* rhombohedral BaRh2Ga (space group R-3m): GGA-PBEsol in-plane ρ_0 × λ (⊥ c) 11.79 10⁻¹⁶ Ω m², out-of-plane (c-axis) ρλ product 57.55 10⁻¹⁶ Ω m², VRH Poisson's ratio 0.339
* rhombohedral BaMgSe2O6 (space group R-3): r²SCANh+SOC theoretical direct band gap 5.709 eV
* In6NP2As3 (space group P3m1): r²SCAN+D3(BJ)-ATM average volume per atom 25 Å^3/atom
* tetragonal ordered Li0.5Na0.5Cl (space group I-42d): PBE0 theoretical E_g 7.3 eV
* AuPd (space group Pmmn): PBEsol+DMFT maximum dynamically screened moment of a d shell in the paramagnetic state 0.041 μ_B, maximum equal-time d-shell moment 0.642 μ_B, quasiparticle mass enhancement 1.066
* tetragonal LiZrIn6 (space group P4/mmm): PET-MAD-S 1.6 (machine-learned potential) lowest Γ-point phonon frequency excluding acoustic modes (imaginary reported as negative) 67.96 cm-1
* Ti2IrAg (space group P4/mmm): HSE06 hybrid DFT theoretical E_g 0.0 eV
* tetragonal Sr2ZnS2F2 (space group P-4m2): HSE06 hybrid DFT E_f -2.6 eV per atom
* Ga2SiO5 (space group Pnnm): mBEEF (remark: doubtful: it includes the strain energy of another functional's geometry) E_f -2.5 eV per atom
* Tl2PbCl4 (space group C2/m): HSE06 hybrid DFT theoretical E_g 3.8 eV
* tetragonal ordered In2.5Ga0.5S4 (space group I-4), -2% uniaxial strain along [110]: GGA-PBEsol average volume per atom 22 Å^3/atom
* trigonal Cd2Al2Se3Te2 (space group P-3m1): rVV10 conduction-band effective mass 0.10 m_0
* scheelite strontium tungsten oxide: HSE06 hybrid DFT theoretical E_g 5.5 eV
* monoclinic AgIn2NiBiSb (space group C2), at 2 GPa: r2SCAN meta-GGA average volume per atom 21 Å^3/atom
* orthorhombic WMo2Ru2 (space group Fmm2): GGA-PBEsol mean density of states in a window of roughly ±0.4 eV centred on E_F 0.964 states/eV per atom, Γ-point frequency of the computational cell's topmost phonon branch 259.6 cm-1
* orthorhombic scandium monogermanide (ScGe) (space group Cmcm): r2SCAN meta-GGA (remark: without LO-TO splitting) highest-frequency Γ mode without LO–TO splitting 264 cm-1
* orthorhombic ScNi2Zn (space group Immm): GGA-PBEsol average volume per atom 13 Å^3/atom
* beta-strontium carbodiimide, at 2 GPa: GGA-PBEsol average volume per atom 16 Å^3/atom [experimental value: SrCN2 (R-3m) at ambient pressure: volume 17.12 Å³/atom (293 K, diffraction)]
* HfAuCuIn (space group F-43m), on the lattice of HfPdCuIn: HSE06 hybrid DFT mean density of states in a window of roughly ±0.2 eV centred on E_F 0.274 states/eV per atom, average v_F 8.538 10⁵ m/s
* orthorhombic ordered NaCuS0.5Se0.5 (space group Amm2): r²SCAN+D3(BJ)-ATM average volume per atom 22 Å^3/atom
* monoclinic Sn5GeAs6 (space group Cm): r²SCAN+D3(BJ) average volume per atom 27 Å^3/atom
* LiGaS2 (space group I-42d), on the lattice of LiInS2: QSGW theoretical E_g 4.8 eV [experimental value: unstrained LiGaS2 (Pna21): band gap 4.15 eV]
* orthorhombic CuIrNi2Al4 (space group Pmm2): MS-B86bl (remark: doubtful: the k-mesh, or the interpolation on it, may be too coarse) mean density of states in a window of roughly ±0.2 eV centred on E_F 0.285 states/eV per atom
* hexagonal GaBNAs (space group P-6m2), -1% biaxial strain in the (0001) plane: PET-OMAD-S+D3(BJ) (machine-learned potential) (remark: doubtful: it relaxed to a cell whose proportions differ from the given one's by over 8%) average volume per atom 15 Å^3/atom